[r2SCAN+D3(BJ)] HfTiSe4 (space group P-3m1), +1% uniaxial strain along [11-20] (remark: doubtful: the gap is so narrow that the bands may be crossed or inverted): theoretical band gap = 0.11 eV
[SevenNet-l3i5+D3(BJ) (machine-learned potential)] SnSi₂O₆ (space group C222): volume = 16.3 Å³/atom
[SCAN] Ta₆CN₂ (space group C2/m), +2.4% biaxial strain in the (001) plane: theoretical band gap = 0.00 eV
[PBEsol] KNaSe (space group P4/nmm), on the lattice of NaAgSe: hole mass (harmonic mean over directions) = 1.654 m_e, shear modulus (Hill average) = 4.89 GPa, Young's modulus (Hill average) = 14.32 GPa, elastic constant C11 = 79.52 GPa, elastic constant C12 = 60.06 GPa
[MACE-MPA-0 (machine-learned potential)] CaOsS₃ (space group Pnma): bulk modulus = 74 GPa
[BLYP] zinkosite (ZnSO₄): volume = 12.1 Å³/atom; vs expt.: volume = 11.48 Å³/atom (diffraction)
[PBE] RbBiO₂ (space group C2/c): mean distance from the Rb site to its 6 nearest neighbours = 3.019 Å
[PBE] Mg₂Cd₂SiGeO₈ (space group Imm2) (remark: doubtful: it includes the strain energy of another functional's geometry): formation energy = -1.90 eV/atom
[EAM (force field)] CoCu₂Al (space group P4mm) (remark: doubtful: it relaxed to a cell whose proportions differ from the given one's by over 8%): bulk modulus = 106 GPa
[r2SCAN] Ti₄Si₃C (space group Fmmm): density = 4.280 g/cm³, mean distance to the nearest neighbour = 2.483 Å, lattice constant a = 6.966 Å, lattice constant b = 7.080 Å, lattice constant c = 9.054 Å, mean distance from the C site to its 12 nearest neighbours = 2.737 Å
[PBEsol] 6H-SiC (space group P63mc), +0.8% biaxial strain in the (0001) plane: mean electron effective mass = 0.50 m_e; vs expt.: unstrained SiC (6H, P63mc): electron mass = 0.61 m_e
[PET-OMat-S (machine-learned potential)] MnZnS₂ (space group Cm), +0.5% biaxial strain in the (001) plane: highest zone-centre vibration of the computed cell = 306.0 cm⁻¹, energy relative to the unstrained cell = 0.384 meV/atom, mean in-plane stress, positive in tension = 0.579 GPa
[PBE] MgZn₄S₅ (space group R3m): theoretical smallest direct gap = 2.120 eV
[PBE] GaAl3B2As6 (space group Cm): shortest distance from Al to its first shell of neighbours = 2.413 Å, longest distance from Al to its first shell of neighbours = 2.541 Å
[PBEsol] CoCu (space group P2/m): shortest distance from Cu to another atom = 2.415 Å
[SevenNet-l3i5 (machine-learned potential)] Co₂ZrSi₂ (space group I4/mmm), -1% biaxial strain in the (001) plane: energy relative to the unstrained cell = 2.096 meV/atom, mean in-plane stress, positive in tension = -2.489 GPa
[PBE] Fe3Se4 (space group C2/m), no spin: density of states within about 0.4 eV of the Fermi level = 0.904 states/eV per atom
[LAK] Al₄P₃Sb (space group Cm), +1.2% shear strain between [010] and [001] (remark: doubtful): mean electron effective mass = 0.36 m_e
[HSE06@PBE] Rb2CdSe2O6 (space group R-3m): theoretical band gap = 5.45 eV; vs expt.: band gap = 4.75 eV (powder, UV-vis diffuse reflectance)
[PBEsol] MgCuO₂ (space group P2₁/m): volume = 9.9 Å³/atom
[PBEsol] NbWCo₄ (space group F-43m), -1.5% uniaxial strain along [001] (remark: doubtful): largest spin moment on one atom = 0.000 μB
[SevenNet-0+D3(BJ) (machine-learned potential)] BaSbCl (space group Cc), +1.5% uniaxial strain along [010] (remark: doubtful: it relaxed to a cell whose proportions differ from the given one's by over 8%): lowest optical phonon at the zone centre (negative if imaginary) = 33.05 cm⁻¹
[LDA] Hf₂Zr₂S₃Se₅, isolated sheet (remark: doubtful): electron affinity = 5.50 eV
[PBE+D3(BJ)] InGaSe₂ (space group R3m): bulk modulus = 29 GPa